Simulation summary

[DD-RSH-CAM] M-yttrium niobate, Co dopant on a Nb site (Co_Nb), 1/4 substitution (remark: doubtful): calculated widest gap near the Fermi level = 2.687 eV [expt.: undoped YNbO4 (monoclinic fergusonite, C2/c): band gap = 4.56 eV (powder, 300 K, diffuse reflectance)]
[PBEsol] AlAu2 (space group Pnma): formation energy = -0.4 eV/atom [expt.: AlAu2 (γ): formation enthalpy = -104.7 kJ/mol, or -0.3617 eV/atom]
[OFR2] ZnPdSrGe2(100) surface (space group I-4m2), 8.5-Å-thick slab: work function = 3.8 eV
[PET-OMat-S (machine-learned potential)] AlS (space group Fm-3m): volume = 18 Å³/atom
[r2SCAN] Ni7Hf3 (space group P-1), Ti dopant on a Hf site (Ti_Hf) (12-fold site), 16.7% Ti substitution: lattice constant a = 6.396 Å, lattice constant b = 6.474 Å, lattice constant c = 7.612 Å, mean distance from the doped site to its 12 nearest neighbours = 2.648 Å, change in volume per atom = -1.703 %
[PET-OMat-S (machine-learned potential)] SnTiS2Se2(110) surface (space group Imm2), 15.3-Å-thick slab: surface energy = 0.2 J/m2
[PBEsol] GaLaSe2 (space group Pm), neutral Se vacancy (V_Se) (next to 2 Ga), 24 atoms per supercell: largest shift of a host atom = 0.348 Å
[r2SCAN] CdSiAsP (space group I2_12_12_1), neutral P vacancy (V_P), 32 atoms per supercell: mean outward shift of the defect site's first shell of neighbours = -0.310 Å, largest shift of a host atom = 0.644 Å